2H-tantalum(IV) sulfide, free-standing 2D crystal, 2 layers by PBE+D3(BJ) -> work function Φ 5.93 eV [measured: TaS2 (P63/mmc): work function 5.6 eV]
ZrSi2 (Cmcm), (001) surface, 7.4 Å film by DFT (LDA) -> work function Φ 4.53 eV [measured: ZrSi2 (Cmcm): work function 3.95 eV]
C (carbon) (No. 166), free-standing 2D crystal, 3 layers by r²SCAN+rVV10 -> work function Φ 4.36 eV [measured: C (graphene, P63/mmc): work function 4.34 eV (monolayer, film)]
Li3Cd (110) (No. 225), 4.7 Å film by PBE+D3 -> work function Φ 2.83 eV
Nb2W3 (110) (No. 12), 4.3 Å film by DFT (PBEsol) -> work function Φ 4.40 eV
Y2Pd2Pb (P4/mbm), (100) surface, 11.6 Å film by DFT (r2SCAN) -> work function Φ 3.04 eV
WC-type niobium mononitride (11-20) (No. 187), 7.3 Å film by DFT (PBE) -> work function Φ 4.04 eV [measured: NbN (phase not stated): work function 3.92 eV]
FeCoNi (11-20) (No. 156), 4.9 Å film by DFT (PBEsol) -> work function Φ 4.42 eV
L12 AuCu3 (111), 8.6 Å film by DFT (PBEsol) -> work function Φ 5.03 eV
Au3Cu (Pm-3m), (111) surface, 11.5 Å film by DFT (PBEsol) -> work function Φ 5.25 eV
B1 scandium mononitride (110), 15.8 Å film by DFT (PBEsol) -> work function Φ 3.29 eV
TiIn (P4/mmm), (110) surface, 6.3 Å film by DFT (PBE) -> work function Φ 4.08 eV